Simulation summary

Task: estimate the PBEsol result for orthorhombic Ni<sub>3</sub>S [Cmcm, no. 63].
Answer: lowest optical phonon frequency at Γ (imaginary shown as negative) 97.91 cm⁻¹

Q: What does PET-OMat-S (machine-learned potential) give for rhombohedral CdB<sub>2</sub>GeO<sub>6</sub> [R-3, no. 148]?
A: The lowest optical phonon frequency at Γ (imaginary shown as negative) is 127.1 cm⁻¹, the orientation-averaged phonon thermal conductivity at 300 K is 7.248 W/mK, the lattice thermal conductivity perpendicular to the c axis at 300 K is 8.113 W/mK, the lattice thermal conductivity κ<sub>L</sub> along c at 300 K is 5.517 W/mK and the directionally averaged lattice thermal conductivity at 300 K without isotope scattering is 7.508 W/mK.

Task: estimate the PET-MAD-S 1.6 (machine-learned potential) result for trigonal Mg<sub>3</sub>HgZn<sub>4</sub>Se<sub>8</sub> [P3m1, no. 156].
Answer: lowest optical phonon frequency at Γ (imaginary shown as negative) 19.30 cm⁻¹, orientation-averaged phonon thermal conductivity at 300 K 3.509 W/mK, lattice thermal conductivity perpendicular to the c axis at 300 K 4.682 W/mK, lattice thermal conductivity κ<sub>L</sub> along c at 300 K 1.161 W/mK and directionally averaged lattice thermal conductivity at 300 K without isotope scattering 3.704 W/mK

Task: estimate the optB88-vdW result for antiperovskite Ca3AuN ([001] axis strained uniaxially by -2.4%).
Answer: lowest optical phonon frequency at Γ (imaginary shown as negative) 74.02 cm⁻¹

Q: What does PET-OMat-S (machine-learned potential) give for tetragonal SrCa<sub>2</sub>Al [P4/mmm, no. 123]?
A: The lowest optical phonon frequency at Γ (imaginary shown as negative) is 63.49 cm⁻¹.

Task: estimate the HSE06 result for NiCu3 [Pmmm].
Answer: lowest optical phonon frequency at Γ (imaginary shown as negative) 129.0 cm⁻¹

Task: estimate the PBEsol result for A15 Ti<sub>3</sub>Pt (biaxial ε<sub>∥</sub> = +1%, (111) plane).
Answer: lowest optical phonon frequency at Γ (imaginary shown as negative) 115.0 cm⁻¹

Task: estimate the PET-OMat-S+D3(BJ) (machine-learned potential) result for AgZnAlTe3 [Cm].
Answer: lowest optical phonon frequency at Γ (imaginary shown as negative) 26.90 cm⁻¹

Task: estimate the HSE06 result for rhombohedral AgCuCl<sub>6</sub> [R-3, no. 148] (remark: doubtful: a missing or small moment may come from starting with too little spin, or none).
Answer: lowest optical phonon frequency at Γ (imaginary shown as negative) -242.3 cm⁻¹

Q: What does PBEsol give for tetragonal Pd<sub>2</sub>Ni<sub>4</sub>ZnCd<sub>5</sub> [I4/mmm, no. 139] (at 3 gigapascals)?
A: The lowest optical phonon frequency at Γ (imaginary shown as negative) is 78.61 cm⁻¹.

When AgGaS2 (I-42d) is measured, the electronic permittivity is 5.7 (optical reflectivity) and the refractive index is 2.4 (chalcopyrite, mid-infrared).
Q: What does r²SCAN give for tetragonal silver gallium disulfide?
A: The lowest optical phonon frequency at Γ (imaginary shown as negative) is 34.43 cm⁻¹, the one-third of the trace of the high-frequency dielectric tensor is 6.242 and the isotropically averaged refractive index n(λ → ∞) is 2.498.

Task: estimate the r²SCAN result for rhombohedral ordered HgSe<sub>0.8</sub>Te<sub>0.2</sub> [R3m, no. 160] (uniaxially strained by +2.4% along [0001], zero transverse strain).
Answer: lowest optical phonon frequency at Γ (imaginary shown as negative) 16.42 cm⁻¹